{"formula": "F5RbSb", "sg": "P1", "xc": "r2SCAN with spin-orbit coupling", "share of Rashba's pattern in the conduction edge's spins in r2SCAN [%]": 0.00, "valley splitting of the valence edge in r2SCAN [meV]": 0.000}
{"formula": "lithium strontium phosphide Li2SrP2", "sg": "I4/mmm", "xc": "an optimally tuned hybrid (PBE-based)", "tuned share of exact exchange at short range [%]": 22.5, "spread of the Wannier function that it's tuned on [Å²]": 3.10}
{"formula": "Ti2MoIr", "sg": "Fm-3m", "case": "(111) surface", "xc": "LDA", "work function [eV]": 4.00}
{"formula": "wurtzite AlN(10-10) surface", "xc": "HSE06, as a correction to r2SCAN+rVV10", "ionisation energy by HSE06 [eV]": 6.68, "electron affinity by HSE06 at the most stable face [eV]": 0.85, "observed": "AlN (P63mc): ionisation energy = 9.5 eV (air-exposed epitaxial film, unchanged after sputter and anneal, synchrotron ARUPS), electron affinity = 1.9 eV"}
{"formula": "Zr2Mn3Ni4 intermetallic", "sg": "C2/m", "xc": "r2SCAN", "remark": "the magnetic order is undecided", "largest atomic moment [μB]": 3.11, "magnetisation [T]": 0.00, "size of the spin polarisation at Fermi level [%]": 0.00, "lead of parallel spins over the best other order [meV per magnetic atom]": -146}
{"formula": "AsTe5Zr4(100) surface", "sg": "C2/m", "xc": "the study of adsorption in HSE06+D4 (starting from r2SCAN's structures)", "adsorption energy of H by HSE06+D4 [eV]": 0.40}
{"formula": "magnesium scandium niobium oxide Mg8Sc15NbO32", "sg": "R-3m", "xc": "PBE0", "computed band gap [eV]": 2.38}
{"formula": "lutetium zinc iron oxide LuZnFeO4", "sg": "R3m", "xc": "r2SCAN+U", "volume [Å³ per atom]": 12.2}
{"formula": "fluorite-type Al2Cu", "xc": "the RPA on a set of vacancies (on r2SCAN's orbitals, as a correction to PBEsol)", "mean energy of a set of vacancies with the RPA's correction [eV]": 1.74}
{"formula": "AsGa3Se2Te(010) surface", "sg": "Cm", "xc": "r2SCAN+rVV10", "surface energy [J/m²]": 0.75}
{"formula": "hafnium silicide Hf5Si3", "sg": "P6_3/mcm", "xc": "r2SCAN", "surface energy of the lowest termination of the easiest face [J/m²]": 1.73, "work function of the lowest termination of the easiest face [eV]": 4.15}
{"formula": "tetragonal chalcocite (Cu2S)", "xc": "r2SCAN+rVV10", "volume [Å³ per atom]": 14.3, "observed": "volume = 15.02 Å³/atom (diffraction)"}
{"formula": "Pb2MgO5", "sg": "Cmcm", "xc": "G0W0 with spin-orbit coupling", "computed band gap [eV]": 1.56}
{"formula": "UTi3Tc4", "sg": "Pmmm", "xc": "r2SCAN", "shear modulus [GPa]": 65, "Young's modulus [GPa]": 177}
{"formula": "LaRuSn2 intermetallic", "sg": "Cmcm", "case": "(010) facet", "xc": "r2SCAN", "surface energy [J/m²]": 0.80}
{"formula": "ZnMnTeO6", "sg": "P-31c", "xc": "r2SCAN+U", "computed band gap [eV]": 2.53}
{"formula": "SrAg2", "sg": "Imma", "xc": "PBEsol", "computed band gap [eV]": 0.00}
{"formula": "strontium zinc arsenide SrZn2As2", "sg": "Pnma", "case": "(102) facet", "xc": "r2SCAN", "ionization potential [eV]": 2.83}
{"formula": "MgNi6Si4", "sg": "P-6m2", "case": "(20-21) surface", "xc": "the study of adsorption in HSE06+D4 (starting from r2SCAN's structures)", "remark": "on one of two sides that nearly tie", "adsorption energy of H by HSE06+D4 [eV]": -0.85, "adsorption energy of H less that of CO by HSE06+D4 [eV]": 1.11}
{"formula": "GdVO4", "sg": "I41/a", "case": "neutral V vacancy", "xc": "r2SCAN+U", "change of the net moment by a vacancy [μB]": 1}
{"formula": "Rb2Pt2Ge", "sg": "P-3m1", "case": "no spin", "xc": "optB86b-vdW", "energy of formation [eV per atom]": -0.24}
{"formula": "Mn5Ir intermetallic", "sg": "Cmmm", "case": "(010) facet", "xc": "r2SCAN", "surface energy [J/m²]": 1.70}
{"formula": "YRh4Ga3", "sg": "P4/mmm", "xc": "r2SCAN", "density [g/cm³]": 9.80, "energy above competing phases [meV/atom]": 90, "cohesive energy [eV/atom]": 5.03, "states at Fermi level [per eV per atom]": 0.30}
{"formula": "Tc3FeGa4", "sg": "P4/mmm", "case": "(110) surface", "xc": "r2SCAN", "surface energy [J/m²]": 1.36}